Calculated properties

Calculations on Li3CuAl2O6 (C2/m) with r²SCAN yield an energy separation to the next valence band of the same spin of 0.00 eV. Calculations on monoclinic AsTeS₃ (P2₁/c, monoclinic) with r²SCAN+rVV10 shifted to the HSE06 gap yield a theoretical absorption onset energy minus bandgap of 0.04 eV, a direct absorption onset at α = 10 μm⁻¹ of 0.92 eV, an α_dir(589 nm) of 19 per μm and an ideal PCE at 0.5 μm absorber thickness (direct transitions only) of 10.9 %. Calculations on monoclinic MnFe₃Te₄ (manganese iron telluride) (Cm, monoclinic) with r²SCAN yield an elastic stiffness C11 of 48.0 GPa, an elastic stiffness C12 of 12.9 GPa, an elastic stiffness C13 of 18.5 GPa, an elastic stiffness C22 of 49.4 GPa, an elastic stiffness C23 of 18.3 GPa and an elastic stiffness C33 of 46.7 GPa. With r²SCAN+rVV10, we obtain for monoclinic C₁₁H₁₃N₅NiOS₄ (P2₁, monoclinic) an energy above the convex hull of 189 meV per atom, an energy of cohesion of 4.67 eV atom⁻¹ and a density of 1.81 g/cc. With HSE06, we obtain for monoclinic Sm₃Si₂O₆Cl₅ (C2/m, monoclinic) (remark: 4f levels left out) a theoretical bandgap of 6.07 eV. With r²SCAN, we obtain for tetragonal BaIr₂As₂ (barium iridium arsenide) (I4/mmm, tetragonal) (remark: metallic, and in good metals electrons carry most of the heat) an electronic thermal conductivity from the Wiedemann–Franz law at 300 K of 14 W m⁻¹ K⁻¹, a B/G of 2.05, a longitudinal elastic wave velocity (vl) of 3.90 km/s, a shear-wave speed cs of 2.12 km/s, a Debye-averaged speed of sound of 2.37 km/s, a Debye temperature (ΘD) of 253 K and a κ_min of 0.59 W m⁻¹ K⁻¹. In experiments on it, the Debye temperature is 202 K (polycrystal, calorimetric, T³ term of the heat capacity). Calculations on rhombohedral BiSb₂Te₄ (R3̄m, rhombohedral) with r²SCAN+rVV10 yield an interband imaginary permittivity ε″ at 0.5 eV of 79, an interband imaginary permittivity ε″ at 0.75 eV of 24, an interband imaginary permittivity ε″ at 1 eV of 13, an interband imaginary permittivity ε″ at 1.25 eV of 35, an interband imaginary permittivity ε″ at 1.5 eV of 63 and an interband imaginary permittivity ε″ at 2 eV of 40. Calculations on WFe5Al2 (I4/mmm) with r²SCAN yield a DOS at the Fermi level (SOC included) of 0.65 per eV per atom and a cohesion energy calculated with SO coupling of 4.75 eV atom⁻¹. Calculations on orthorhombic NdOsO₄ (neodymium osmium oxide) (Pna2₁, orthorhombic) with r²SCAN yield an elastic stiffness C11 of 206 GPa, an elastic stiffness C12 of 109 GPa, an elastic stiffness C13 of 142 GPa, an elastic stiffness C22 of 370 GPa, an elastic stiffness C23 of 134 GPa and an elastic stiffness C33 of 315 GPa. Calculations on monoclinic La-Ir-Zn compound LaIrZn₁₁ (C2/m, monoclinic) with r²SCAN yield a principal component of the electric field gradient at the lanthanum site of -10.8 ×10²¹ V/m², an EFG asymmetry parameter η at the La site of 0.75, a size of the La NMR quadrupolar coupling CQ of 54.0 MHz and a maximum lanthanum nuclear quadrupole resonance (NQR) frequency of 10.9 MHz. Calculations on monoclinic FeTaTe₃ (iron tantalum telluride) (P2₁/m, monoclinic) with r²SCAN+rVV10 yield a modulus of rigidity of 21.6 GPa, an elastic modulus of 51.9 GPa, a Poisson's ratio σ of 0.20, a density of 7.69 g/cc, an incompressibility K of 25.3 GPa and an AU of 1.6. Calculations on SrZrSb2 (R3m) with HSE06 yield a theoretical bandgap of 0.00 eV.